crystal  space group  theory  result  measured
ScK$_2$RbI$_6$  R3, rhombohedral  r²SCAN+rVV10  EFG V$_{zz}$ (Rb) 1.07 ×10²¹ V/m²; electric field gradient asymmetry η at the rubidium nucleus 0.00; Rb NQCC (absolute value) 3.46 MHz; highest Rb NQR frequency 1.73 MHz; EFG V$_{zz}$ (Sc) -0.07 ×10²¹ V/m²; electric field gradient asymmetry η at the scandium nucleus 0.00  -
Hf$_2$Sb$_2$S$_7$  Imm2, orthorhombic  r²SCAN+rVV10  m$_e$*[100] 0.41 m₀; effective electron mass in the b direction 1.7 m₀; electron effective mass along c 8.1 m₀  -
C10H8AgClN2  C2/c  r²SCAN+rVV10  V/N 10.1 Å^3/atom  volume 10.40 Å³/atom (298 K, diffraction)
LiZnAsO4·H2O  Pna21  r²SCAN  VB1–VB2 splitting 0.00 eV  -
Be$_2$TlRb$_3$F$_8$  P-3m1, trigonal  HSE  calculated E$_{gap}$ 6.28 eV  -
Zn$_2$Ca$_5$Sb  I4/mcm, tetragonal  r²SCAN  shortest Zn–Zn bond length 2.55 Å; minimum Ca–Zn interatomic distance 3.15 Å; minimum Ca–Sb interatomic distance 3.34 Å  -
Zn$_2$Pd$_5$P  Pbam, orthorhombic  r²SCAN  ρλ along the worst axis 31.1 ×10⁻¹⁶ Ω m²  -
La$_2$PbF$_8$  C2/m, monoclinic  r²SCAN  EFG V$_{zz}$ (Pb) 13.3 ×10²¹ V/m²; electric field gradient asymmetry η at the lead nucleus 0.48; EFG V$_{zz}$ (La) 5.89 ×10²¹ V/m²; electric field gradient asymmetry η at the lanthanum nucleus 0.47; La NQCC (absolute value) 29.4 MHz; highest La NQR frequency 6.14 MHz  -
AgRb$_3$S$_2$  R-3c, rhombohedral  HSE  calculated smallest direct band-gap energy E$_g$,dir 3.18 eV; calculated band gap with SOC 3.15 eV  -
Co$_{17}$Hf$_2$  R-3m, rhombohedral  r²SCAN  plasma frequency 3.66 eV; rms electron group velocity at E$_F$ 3.07 ×10⁵ m/s; product of electrical resistivity ρ and carrier mean free path λ 14.9 ×10⁻¹⁶ Ω m²; minimum plasma energy ħω_p 3.43 eV; Drude plasma energy (maximum over directions) 4.07 eV; ρλ along the most favorable axis 11.9 ×10⁻¹⁶ Ω m²  -
SnBiCsSe$_4$  P2$_1$/m, monoclinic  r²SCAN+rVV10  average Bader volume of Cs 40.0 Å^3; average Bader volume of Bi 24.5 Å^3; average Bader volume of Sn 19.4 Å^3; average Bader volume of Se 37.4 Å^3  -
C$_4$H$_3$BrClN$_3$  P2$_1$/c, monoclinic  r²SCAN+rVV10 shifted to the HSE06 gap  n (E ∥ b, λ = 589 nm) 1.66; refractive index for 589 nm light polarised at an angle of 20° to the a-axis 1.85; principal refractive index at 589 nm (axis inclined 20° to c) 2.13  -
FeTb3B7  #63  r²SCAN  shortest B–B bond length 1.70 Å; minimum Fe–B interatomic distance 2.26 Å; minimum Tb–B interatomic distance 2.62 Å  -
In$_3$Zr$_5$Sc  P6$_3$/mcm, hexagonal  r²SCAN  net magnetic moment μ 0.13 μ_B/atom  -
AlAuPdSc  F-43m, cubic  r²SCAN  R(450 nm) 30 %; R(550 nm) 45 %; R(633 nm) 68 %; R(650 nm) 72 %  -
Zn$_2$ScY  P4/mmm, tetragonal  r²SCAN  R(450 nm) 46 %; R(550 nm) 48 %; R(633 nm) 51 %; R(650 nm) 51 %  -
In$_2$Rh$_4$MgSc  P4/mmm, tetragonal  r²SCAN  EFG V$_{zz}$ (Sc) -0.14 ×10²¹ V/m²; electric field gradient asymmetry η at the scandium nucleus 0.00; Sc NQCC (absolute value) 0.738 MHz; highest Sc NQR frequency 0.158 MHz; EFG V$_{zz}$ (Mg) 0.02 ×10²¹ V/m²; EFG V$_{zz}$ (Rh) -1.68 ×10²¹ V/m²  -
In$_4$Ni$_4$Sr$_3$  I-43m, cubic  r²SCAN  mean Bader charge on strontium atoms 1.30 e; mean Bader charge on nickel atoms -0.54 e; mean Bader charge on indium atoms -0.44 e  -
PbLaO2Cl  P21/m  r²SCAN  energy above the ground-state hull 24 meV/atom; atomisation energy per atom 5.33 eV atom⁻¹; calculated density 6.05 g cm⁻³; formation enthalpy with spin-orbit coupling -2.529 eV atom⁻¹  -
In$_3$Cu$_2$NiZrSc$_2$  Amm2, orthorhombic  r²SCAN  energy width ΔE of the hyperbolic window 0.00 eV; average interband dielectric loss factor ε″ over the 800–2500 nm band 29  -
GaVTi$_2$  P4/mmm, tetragonal  r²SCAN  average Bader volume of Ti 12.3 Å^3; average Bader volume of V 17.4 Å^3; average Bader volume of Ga 20.4 Å^3  -
InZn$_2$Au$_2$AgY$_3$  Amm2, orthorhombic  r²SCAN  optical dielectric constant (real part, 633 nm) -5.0; ε$_2$ at 633 nm 21  -
Mn$_2$Hf  R-3m, rhombohedral  r²SCAN  magnitude of the Hf spin magnetic moment with spin-orbit coupling 0.43 μ_B; magnitude of the Mn spin magnetic moment with spin-orbit coupling 2.84 μ_B; net spin moment with SOC 2.16 μB per formula unit  -
In$_2$Nb$_4$Ta$_5$  C2/m, monoclinic  r²SCAN  imaginary part of the interband dielectric function at 0.5 eV 100; imaginary part of the interband dielectric function at 0.75 eV 66; imaginary part of the interband dielectric function at 1 eV 46; imaginary part of the interband dielectric function at 1.25 eV 31; imaginary part of the interband dielectric function at 1.5 eV 27; imaginary part of the interband dielectric function at 2 eV 23  -
Ga$_2$ZnRh$_3$  P-3m1, trigonal  r²SCAN  V/N 13.4 Å^3/atom  -
RuMoNb  P4/nmm, tetragonal  r²SCAN  ρλ along the worst axis 14.5 ×10⁻¹⁶ Ω m²  -
Zr$_2$C  Pnma, orthorhombic  r²SCAN  optical dielectric constant (real part, 633 nm) 2.9; ε$_2$ at 633 nm 11  -
Ta5W4Pt  P4/mmm  r²SCAN  imaginary part of the interband dielectric function at 0.5 eV 101; imaginary part of the interband dielectric function at 0.75 eV 76; imaginary part of the interband dielectric function at 1 eV 54; imaginary part of the interband dielectric function at 1.25 eV 45; imaginary part of the interband dielectric function at 1.5 eV 29; imaginary part of the interband dielectric function at 2 eV 23  -
GaPt$_5$Mg$_2$B$_2$  P4/mbm, tetragonal  r²SCAN  calculated band gap with SOC 0.00 eV  -
MnSc3Hf3N8  R-3m  r²SCAN  2p orbital population per N atom (occupied states) 4.2; barycentre of the filled part of the N 2p band referenced to the Fermi energy -4.06 eV  -
Y2Fe2CP2  C2/m  r²SCAN  stiffness coefficient c$_{44}$ 86.7 GPa; stiffness coefficient c$_{55}$ 59.0 GPa; stiffness coefficient c$_{66}$ 63.2 GPa; stiffness coefficient c$_{15}$ -17.2 GPa; stiffness coefficient c$_{25}$ 10.0 GPa; stiffness coefficient c$_{35}$ -36.6 GPa  -
Ga$_2$Sc$_5$  Ibam, orthorhombic  r²SCAN  mean Bader charge on scandium atoms 1.07 e; mean Bader charge on gallium atoms -2.68 e  -